Simulation summary

cubic LiCa₄P₃N₆ in #229 by r2SCAN meta-GGA => electronic density of states near the Fermi level (within about 0.4 eV) 0.347 states/eV per atom
trigonal elemental selenium in #152, -1% (0001) biaxial strain by HSE06+D3(BJ) => computed minimum direct band gap 1.701 eV; vs experiment: unstrained Se (P3221): smallest direct gap = 1.95 eV (at an unstated temperature)
rhombohedral NaSrTeI in #160 by PET-OMAD-S (machine-learned potential) (remark: without LO-TO splitting) => top zone-centre optical mode 149 cm⁻¹
tetragonal Pt₃Cd in #123 by SevenNet-l3i5 (machine-learned potential) => formation energy from the elements -0.1 eV/atom
monoclinic SrBi₂O₄ in #12, -1.5% (100) biaxial strain by rVV10 => strain energy per atom 2.069 meV atom⁻¹, ⟨σ_∥⟩ (tension positive) -1.186 GPa
β-FeB in Pnma by DFT-LDA => computed band gap E_g 0.0 eV; vs experiment: band gap = 0 eV (a metal, no gap)
orthorhombic GaAl₂BAs₄ in #38 by WC => formation energy from the elements -0.2 eV/atom
15R-carborundum, -0.8% (112̄0) biaxial strain by DFT (PBEsol) => average volume per atom 10 Å^3/atom; vs experiment: unstrained SiC (P3m1): volume = 10.33 Å³/atom (diffraction)
tetragonal TaV₃Pt₄ in #139 by HSE06 hybrid DFT => bulk modulus B_0 270 GPa
rhombohedral MgZnSSe in #160, +1.5% (101̄0) biaxial strain by TASK => computed minimum direct band gap 3.118 eV
trigonal CdZn₃Se₂Te₂ in #156 by r2SCAN meta-GGA => formation energy from the elements -0.6 eV/atom
orthorhombic WV₃C₄ in #38 by r2SCAN meta-GGA => electronic density of states near the Fermi level (within about 0.2 eV) 0.710 states/eV per atom
Ta3Mo in Cmmm by r2SCAN meta-GGA => room-temperature resistivity 14 μΩ-cm
ilmenite-type sodium metaniobate in #148 by r2SCAN+D3(BJ) => static dielectric constant 14; vs experiment: NaNbO3 (Pbcm): static permittivity = 600 (single crystal)
tetragonal MoIr₂Ga in #123 by PET-OMat-S (machine-learned potential) => VRH shear modulus G 121.4 GPa, E_Hill 313.8 GPa, single-crystal elastic constant C11 475.8 GPa, single-crystal elastic constant C12 128.9 GPa, single-crystal elastic constant C13 177.3 GPa, single-crystal elastic constant C33 358.9 GPa
CaScNi2Al4 in Amm2, on the lattice of YScNi2Al4 by r2SCAN meta-GGA => electron-phonon mass enhancement parameter λ 0.321, conduction-electron mean free path at room temperature 7.104 nm